DFT results

## rhombohedral AgPd$_3$Zn$_4$ (R$\bar{3}$m, #166), at a pressure of 2 GPa
GGA-PBEsol results
change in volume: -1.324 %

## GaN (P-6m2)
r²SCAN results
volume: 9.9 Å³ per atom
experiment: GaN (P63mc): volume = 11.52 Å³/atom (diffraction)